* titanium (space group Fm-3m), neutral vacancy, 27-atom supercell, referenced to the pure elements: GFN1-xTB (tight binding) E_f 0.69 eV; vs lab value: Ti (P63/mmc): vacancy formation energy = 1.27 eV
* gallium bismuthide, (110)-oriented film, roughly 13 Å in thickness, outermost Bi sites occupied by Sb: PBE valence band maximum below the vacuum level 4.11 eV
* α-ThSi2-type lanthanum disilicide (space group I4_1/amd), (100) surface plane, film thickness 6.4 Å: r²SCAN+SOC mean density of states in a window of roughly ±0.2 eV centred on E_F 0.603 states/eV per atom
* In2GaAl2As5 (space group R3m), (11-20) surface plane, film thickness 4.1 Å: AM05 valence band maximum below the vacuum level 5.21 eV
* Sn2SSeTe2 (space group P3m1), substitutional iodine on the tellurium site (site 2 of 2), substitution level 1/8: r²SCAN+rVV10 mean density of states in a window of roughly ±0.4 eV centred on E_F 0.285 states/eV per atom
* YScIn2N4 (space group C2/m), (010) surface plane, film thickness 6.7 Å: PBEsol surface energy σ 2.00 J m-2
* TiCo4Al (space group F-43m): LDA mean density of states in a window of roughly ±0.4 eV centred on E_F 1.283 states/eV per atom
* InMnO3 (space group P6_3/mmc), neutral indium on the manganese site, 30-atom supercell, referenced to the pure elements: r2SCAN (remark: not the ground state; doubtful: it includes the strain energy of another functional's geometry) E_f 1.43 eV
* Li2AgAl (space group F-43m), (110) surface plane, film thickness 8.8 Å: PBE (remark: doubtful: it includes the strain energy of another functional's geometry) surface energy σ 0.91 J m-2
* Hf4CP4 (space group I4/mmm), (100) surface plane, film thickness 4.5 Å: PBE (remark: doubtful: it includes the strain energy of another functional's geometry) surface energy σ 0.77 J m-2
* 3R-tungsten disulfide (space group R3m), two-dimensional crystal, 1 monolayer: PBE0@PBE valence band maximum below the vacuum level 6.27 eV; vs lab value: WS2 (R3m): ionisation energy = 5.74 eV (film, 1 layer)
* Ge5Si (space group P3m1), neutral silicon vacancy, 24-atom supercell, Ge-rich conditions: PBEsol (remark: doubtful) E_f 2.10 eV
* LaHg2 (space group P6/mmm): PBEsol mean density of states in a window of roughly ±0.4 eV centred on E_F 0.678 states/eV per atom
* C3Si (space group P3m1), substitutional arsenic on the silicon site, substitution level 1/9: PBEsol energy of substitution 3.55 eV
* ordered Sn0.5Ge0.5Se2 (space group P2/m), substitutional phosphorus on the selenium site (next to 2 Ge and 1 Sn), substitution level 1/16: LDA (remark: doubtful: it relaxed to a cell whose proportions differ from the given one's by over 8%) mean density of states in a window of roughly ±0.4 eV centred on E_F 0.364 states/eV per atom
* sodium bismuthide (space group Fm-3m), (110) surface plane, film thickness 16.1 Å: r2SCAN surface energy σ 0.38 J m-2